| compound | symmetry | case | experiment | functional | remark | result |
|---|---|---|---|---|---|---|
| YNi2Zn3 | P6/mmm | - | - | HSE06 hybrid DFT | - | calculated band-gap energy 0.00 eV |
| Ta3Cu2 | #139 | - | - | DFT (PBEsol) | - | compression modulus 198 GPa |
| Y2O3 | #194 | - | Y2O3 (Ia-3): volume 15.07 Å³/atom (298 K, diffraction) | r2SCAN meta-GGA | - | V/N 15.2 A^3/atom |
| CuS | P42/mmc | - | CuS (P63/mmc): volume 17.01 Å³/atom (diffraction) | DFT-LDA | - | V/N 17.0 A^3/atom |
| ScZrTe | #129 | - | - | DFT (PBEsol) | without LO-TO splitting | highest Γ-point phonon frequency 260 cm⁻¹ |
| BaTe | #194 | at 1.5 GPa | - | r²SCAN+D4 | - | calculated band-gap energy 2.04 eV |
| BaPdZn2Si | #107 | +4.5% shear strain between [110] and [001] | - | rVV10 | - | density of states within about 0.2 eV of the Fermi energy 0.464 states/eV per atom; strain-induced change in total energy 4.190 meV per atom; shear stress 1.383 GPa |
| Zr2Sb2S | #139 | - | - | mTASK | - | density of states within about 0.2 eV of the Fermi energy 0.174 states/eV per atom |
| Ca3MgO4 | Pmmm | - | - | r2SCAN meta-GGA | - | V/N 12.8 A^3/atom |
| Rh2IrSb | #139 | - | - | DFT (PBEsol) | - | lowest optical phonon frequency at Γ (imaginary shown as negative) 104.5 cm⁻¹ |
| Mg2InGa | P4/mmm | - | - | rVV10 | - | density of states within about 0.2 eV of the Fermi energy 0.437 states/eV per atom |
| Mo3S2SeTe3 | #8 | at 6 GPa | - | rVV10 | without LO-TO splitting | highest Γ-point phonon frequency 395 cm⁻¹ |
| RuRh2Pt | #119 | - | - | r²SCAN+SOC | - | formation energy per atom 0.00 eV per atom |
| As4Se5 | #11 | at 1.5 GPa | - | r²SCAN50 | - | calculated minimum direct band gap 4.121 eV |
| LaZnGa | #129 | - | - | HISS | - | density of states within about 0.2 eV of the Fermi energy 0.553 states/eV per atom |
| W2Rh2CuAl3 | #99 | - | - | DFT (PBEsol) | - | ρ(300 K) 50.6 micro-ohm cm |
| MgLa2 | Cmcm | - | - | r2SCAN meta-GGA | - | lowest optical phonon frequency at Γ (imaginary shown as negative) 25.18 cm⁻¹ |
| PbCdSe2 | #26 | - | - | OFR2 | - | calculated band-gap energy 1.16 eV |
| Cs2ZnF4 | #139 | on the lattice of Fr2ZnF4 | - | HSEsol+SOC | - | calculated minimum direct band gap 7.512 eV |
| BaMgAu | #187 | - | - | r2SCAN meta-GGA | - | formation energy per atom -0.52 eV per atom |
| SbAlO2S | P4mm | - | - | LMBJ | - | CBM effective mass 0.46 m0 |
| RuCuZnSn | #216 | - | - | optB88-vdW | - | V/N 15.4 A^3/atom |
| K3RbI4 | Cmmm | - | - | r²SCAN+D4 | - | m_h* (harmonic average over directions) 1.106 m0 |
| rhombohedral La2MnNiO6 | - | - | - | r2SCAN meta-GGA | without LO-TO splitting | highest Γ-point phonon frequency 662 cm⁻¹ |